Simulation summary

- HfZrTi₂Si₄ (space group Pm, #6), (010) in-plane biaxial strain of +1.5%: SevenNet-l3i5 (machine-learned potential) V/N 17 Å³ per atom
- bismuth oxyselenide (space group I4/mmm, #139), (110) in-plane biaxial strain of -0.8%: SevenNet-0 (machine-learned potential) V/N 19 Å³ per atom [experiment: unstrained Bi2O2Se (I4/mmm): volume 18.49 Å³/atom (diffraction)]
- MnNi3Al2 (space group P4/mmm), -2.25% uniaxial strain along [100]: PET-OMat-S (machine-learned potential) V/N 12 Å³ per atom
- WO3 (space group Pm-3m): rVV10 V/N 14 Å³ per atom [experiment: WO3 (P21/c): volume 13.24 Å³/atom (diffraction)]
- CuNi₄GaSe₈ (space group F4̄3m, #216): MACE-MPA-0 (machine-learned potential) V/N 19 Å³ per atom
- Zn2SSe (space group R3m): PBE V/N 22 Å³ per atom
- BST50 (space group P4/mmm, #123), uniaxial [001] strain of +1.6%: rigid-ion Morse (force field) V/N 13 Å³ per atom
- PbFCl-type zirconium oxysulfide, (001) in-plane biaxial strain of +1%: SevenNet-l3i5 (machine-learned potential) V/N 14 Å³ per atom [experiment: unstrained ZrOS (P213): volume 15.40 Å³/atom (diffraction)]
- Al₅N₄As (space group I4̄, #82): PET-MAD-S 1.6+D3(BJ) (machine-learned potential) V/N 12 Å³ per atom
- LaYO3 (space group P-3m1): r²SCAN V/N 15 Å³ per atom
- In₂CeAs₂ (space group P3̄m1, #164): PBE V/N 27 Å³ per atom
- mercury thiogallate (space group C2, #5): PBEsol V/N 22 Å³ per atom [experiment: HgGa2S4 (I-4): volume 22.21 Å³/atom (diffraction)]
- TiNbGe₂ (space group Cmmm, #65), at a pressure of 5 GPa: PET-OMAD-S (machine-learned potential) V/N 16 Å³ per atom
- cubic CaTiO3 (space group Pm-3m): r²SCAN V/N 12 Å³ per atom [experiment: CaTiO3 (Pnma): volume 11.18 Å³/atom (diffraction)]
- ordered Al₀.₅Ga₀.₅N (space group P3m1, #156): LDA V/N 11 Å³ per atom
- GaAlO3 (space group Cm): PET-OMAD-S (machine-learned potential) V/N 10 Å³ per atom
- TiTaN₂ (space group P3m1, #156), (0001) in-plane biaxial strain of +1.6%: PET-MAD-S 1.6 (machine-learned potential) V/N 13 Å³ per atom
- Ta6CN2 (space group P312): PET-OMAD-S (machine-learned potential) V/N 13 Å³ per atom
- columbite titanium dioxide: SevenNet-l3i5 (machine-learned potential) V/N 11 Å³ per atom [experiment: TiO2 (P42/mnm): volume 10.41 Å³/atom (diffraction)]
- ZrMo₃N₄ (space group P2/m, #10): WC V/N 10 Å³ per atom
- AgCuAl₂ (space group P6̄m2, #187), (0001) in-plane biaxial strain of -1%: EAM (force field) (remark: doubtful: it relaxed to a cell whose proportions differ from the given one's by over 8%) V/N 15 Å³ per atom
- ordered Ge₀.₅Si₀.₅C (space group P3m1, #156), (112̄0) in-plane biaxial strain of +2.4%: GFN1-xTB (tight binding) V/N 12 Å³ per atom
- ordered Ge₀.₂₅Si₀.₇₅O₂ (space group C2/m, #12), (100) in-plane biaxial strain of +3%: PBE V/N 9 Å³ per atom
- Hf3ZrO8 (space group Amm2), -2% uniaxial strain along [001]: MACE-MPA-0 (machine-learned potential) V/N 11 Å³ per atom
- Ge3C (space group P-4m2): PBEsol V/N 17 Å³ per atom
- SrCaRu₂O₆ (space group Imm2, #44), uniaxial [100] strain of -1.5%: r²SCAN V/N 12 Å³ per atom
- CoPt₂Ni (space group Cm, #8): PET-OMat-S (machine-learned potential) V/N 13 Å³ per atom
- Ti₄NiCu₃Al₄ (space group Pm, #6), (001) in-plane biaxial strain of -1.5%: PET-OMat-S (machine-learned potential) V/N 14 Å³ per atom
- La₂ScAlO₆ (space group P4/mmm, #123): PBEsol V/N 12 Å³ per atom
- Sc₃C₂Br (space group P3̄m1, #164): WC V/N 15 Å³ per atom
- Sr₂HfSnO₆ (space group Fm3̄m, #225), at a pressure of 3 GPa: LDA V/N 13 Å³ per atom
- Tl₄TiSnF₁₂ (space group P3̄m1, #164): LDA V/N 15 Å³ per atom